Simulation summary

In₅SnSb₃Te (space group P1) by HSE06 -> theoretical minimum vertical gap between the valence and conduction bands 0.21 eV
Y₃₆NbW₅O₇₂ (space group P1̄) by r2SCAN (remark: the magnetic order is undecided) -> total magnetic moment per atom 0.01 μ_B/atom
Pd₂CdAl (space group P4/mmm) by r2SCAN -> bulk modulus K 141 GPa
WRh4Zn3 (space group P4/mmm), neutral Zn vacancy, Zn-rich by r2SCAN -> E_form 1.46 eV
Ca₃Ag₂Zn₂P₄ (space group P3̄m1) by r2SCAN -> bulk modulus K 70 GPa
TiPdCu₂ (space group Pmmn) by r²SCAN+rVV10 -> elongation of the Wulff polyhedron 1.03, equilibrium morphology flatness 1.064, Wulff area ratio A_{hkl}/A_total for the dominant form 26 %, Wulff-averaged surface energy 2.15 J/m2, 5 nm particle formation energy -0.087 eV/atom, sphericity (Wulff construction) 0.95
CaHfRu₆B₄ (space group Pmmm) by r2SCAN -> theoretical E_gap 0.00 eV
SmCu₆In₆ (space group Immm), (0 1 0) surface by r2SCAN -> surface energy 1.02 J/m2
Ca5UN5 (space group C2/m) by r²SCAN+rVV10 -> theoretical E_gap 0.56 eV
La₄As₃ (space group I4̄3d), (2 1 1) surface by r2SCAN -> surface energy 0.91 J/m2
Re₄As₅S₄ (space group F4̄3m) by r2SCAN -> total magnetic moment per atom 0.00 μ_B/atom
YFe2Ge2 (space group I4/mmm), (001) surface by r2SCAN (remark: on the Y side of (001), with the saddle 0.47 eV below the gas) -> kinetic barrier to dissociative adsorption of H₂O gas with the r2SCAN meta-GGA 0.00 eV
Pd₄AuCd₃ (space group Pmmm), (0 1 0) surface by r2SCAN -> surface energy 1.21 J/m2
KCu₂NbSe₄ (space group Ama2) by HSE06 -> theoretical minimum vertical gap between the valence and conduction bands 2.29 eV, theoretical SOC-corrected band gap 2.26 eV
silicon monotelluride (space group Cmc2₁) by r2SCAN -> total magnetic moment per atom 0.00 μ_B/atom
schafarzikite-type zinc antimonite by a hybrid's calculation of manganese's light (HSE06 ΔSCF on r²SCAN+U's structure, scaled to measurement) -> emission energy Eem of Mn²⁺ 1.606 eV
CdZnSi₂As₄ (space group I4̄), Ga_Si defect by a hydrogen-like model (on r²SCAN's band mass) (remark: a hydrogen-like estimate) -> acceptor level position above Ev 0.03 eV, trap depth of the deepest defect level, relative to the nearest band edge 0.03 eV
Sc₃MgO (space group Pm3̄m), (1 0 0) surface by r2SCAN -> r2SCAN molecular adsorption energy of NH₃ -0.88 eV
MgHfBr₆ (space group R3̄) by HSE06 -> theoretical minimum vertical gap between the valence and conduction bands 4.10 eV
α-calcium fluoride by r²SCAN+rVV10 -> crystallographic density Dx 3.27 g/cm^3, energy relative to competing phases -1353 meV/atom, cohesive energy 5.61 eV/atom [measured: density 3.18 g/cm³ (CaF2 type), cohesive energy 5.386 eV per atom]
V₃AsN (space group Cmcm), neutral Vac_N defect by r2SCAN -> vacancy-induced Δμ_tot 0.01 μB
Ta2MnAl3 (space group R-3m) by r²SCAN+rVV10 -> total magnetic moment per atom 0.00 μ_B/atom
KInTe₂ (space group I4/mcm) by r²SCAN+rVV10 -> heat of formation -0.88 eV/atom
SrLa2O4 (space group Fd-3m) by HSE06 (on a learned potential's structures, which DFT didn't relax again where its forces were small, with any size correction from that potential's own relaxations, and in HSE06's lattice) -> HSE06-calculated migration energy Em of Cu_i along the easiest route 0.38 eV